At the EAM (force field) level, Co10Ni3Pt3 [Imm2] shows a volume of 11.6 Å³/atom.
According to PET-OMAD-S (machine-learned potential), Ag substituting for Pt (next to 12 Pt) in Ru2Pt3 [R-3m] (1 in 21) has a substitution energy of 0.34 eV.
At the r2SCAN meta-GGA level, V3Mo3Sb2 [R32] shows a lattice constant a of 7.066 Å and a lattice constant c of 8.635 Å.
According to r2SCAN meta-GGA, the (0001) surface of hexagonal LaBr3 [P63/m] (20.0 Å film) has a surface energy of 0.33 J/m2.
At the SevenNet-l3i5 (machine-learned potential) level, GaCuO2 [Cmcm] shows a volume of 11.4 Å³/atom. Measurements on GaCuO2 (R-3m) find a volume of 11.32 Å³/atom (diffraction).
According to HSE06 hybrid DFT, a (110) film of AuCu2Zn (about 9 Å thick ({101} on the underlying tetragonal axes), with Hg for the outermost Au) (remark: doubtful) has a work function of 4.59 eV.
According to PET-OMat-S (machine-learned potential), the (110) surface of Pt2ZnSi2 [C2/m] (4.1 Å film) has a surface energy of 1.21 J/m2.
At the r2SCAN meta-GGA level, Sb substituting for S (site 2 of 3) in a sheet of Sn2S3Te (1 in 18) (remark: doubtful) shows a work function of 5.70 eV.
According to r2SCAN meta-GGA, MnNi2S6 [C2/m] (remark: doubtful: it includes the strain energy of another functional's geometry) has a formation energy of -0.49 eV/atom.
According to HSE06 hybrid DFT, a neutral copper-on-nickel antisite (site 2 of 2) in Ni2CuAl3 [P21/m] (24-atom cell, from the pure elements) (remark: doubtful: it includes the strain energy of another functional's geometry) has a formation energy of 1.07 eV.
According to HISS, a neutral Co vacancy in inverse Heusler Fe2CoSi [F-43m] (32-atom cell) (remark: doubtful: the run may have ended in a false, metastable or unconverged electronic or spin state) has a density of states within about 0.4 eV of the Fermi level of 0.289 states/eV per atom, a spin polarisation near the Fermi level of -23.69 %, a net spin moment of the cell of 52.78 μB and a largest spin moment on one atom of 3.093 μB.
According to r2SCAN meta-GGA, Pd3Ag [Cmmm] has a density of states within about 0.4 eV of the Fermi level of 1.022 states/eV per atom.
At the DFT (PBEsol) level, a neutral Ir vacancy (site 2 of 3) in La2Ir4CoAs3 [P-4m2] (30-atom cell) shows a density of states within about 0.4 eV of the Fermi level of 0.652 states/eV per atom, a spin polarisation near the Fermi level of -18.72 %, a net spin moment of the cell of 5.252 μB and a largest spin moment on one atom of 1.542 μB.
At the PET-OMat-S (machine-learned potential) level, substitutional bismuth on the selenium site (site 4 of 6) in Sn2Ge2Se3Te [Pm] (1 in 12) (remark: doubtful: it includes the strain energy of another functional's geometry) shows a substitution energy of 1.63 eV.
According to HSE06 hybrid DFT, a neutral oxygen-site vacancy (site 5 of 5) in K2N2O5 [P1] (54-atom cell, from the pure elements) (remark: doubtful: it includes the strain energy of another functional's geometry) has a formation energy of 2.55 eV.
According to r2SCAN+SOC, a neutral copper-site vacancy (next to 4 In and 8 Ni) in Ni5Cu3In4 [P2/m] (24-atom cell, from the pure elements) has a formation energy of 1.09 eV.
At the r2SCAN meta-GGA level, the (11-20) surface of CaBi2O6 [P-31m] (11.1 Å film) shows a surface energy of 1.14 J/m2.
According to PBEsol+SOC, Co2Ni8Zn [C2/m] has a density of states within about 0.4 eV of the Fermi level of 1.222 states/eV per atom, a largest spin moment on one atom of 1.700 μB and a largest orbital moment on one atom, in size of 0.069 μB.
At the r2SCAN meta-GGA level, the (11-20) surface of MnPtAl [P63/mmc] (4.3 Å film) shows a work function of 4.69 eV.
At the r2SCAN meta-GGA level, In substituting for Pd in LaPt4Pd [P-6m2] (1 in 6) shows a substitution energy of -0.14 eV.
According to r2SCAN meta-GGA, the (100) surface of Ni6SnTe2 [I4mm] (7.5 Å film) has a mean distance to the nearest neighbour of 2.458 Å, a distance between the film's outermost nuclei of 6.660 Å and a shortest distance between two atoms of 2.352 Å.
At the r2SCAN+D3(BJ) level, a neutral tin-site vacancy (next to 4 S and 2 Se) in Sn4S3Se4Te [Pm] (24-atom cell, from the pure elements) shows a formation energy of 4.45 eV.
According to r2SCAN meta-GGA, a neutral gallium-site vacancy in GaAlS3 [R32] (40-atom cell, from the pure elements) has a formation energy of 5.07 eV.
At the PBEsol+DMFT level, the (010) surface of TiVO4 [Pmc21] (8.7 Å film) shows a largest lasting moment of a d shell in the paramagnet of 0.966 μB and a largest instantaneous moment of a d shell of 1.584 μB.
At the r2SCAN meta-GGA level, substitutional aluminum on the silicon site (site 2 of 4) in TaW4Ge2Si8 [I4/mmm] (12.5% Al) shows a density of states within about 0.4 eV of the Fermi level of 0.226 states/eV per atom.
According to r2SCAN+rVV10, substitutional iron on the tin site in NbSnS2Se2 [P-3m1] (1 in 4) has a density of states within about 0.4 eV of the Fermi level of 0.369 states/eV per atom.
According to DFT-LDA, the (100) surface of Ta3NbV [C2/m] (6.6 Å film) has a computed band gap of 0.00 eV.
According to SOGGA11, Zr3S2Se4 [R3] has a computed band gap of 0.66 eV.
According to AM05, a neutral nitrogen interstitial in In3GaN4 [P-4m2] (32-atom cell) has a net spin moment of the cell of 1.095 μB and a largest spin moment on one atom of 0.442 μB.
At the DFT (PBEsol) level, the (11-20) surface of MgHg2ZnTe4 [R3m] (6.8 Å film) shows a computed smallest direct gap of 1.295 eV.
At the HSE06 hybrid DFT level, B2PAs [I-42d] shows a computed widest gap near the Fermi level of 1.867 eV and a computed gap between filled and empty levels of 1.867 eV.
At the r2SCAN meta-GGA level, the (110) surface of SrAuP [P213] (9.3 Å film) shows an electron affinity of 1.84 eV.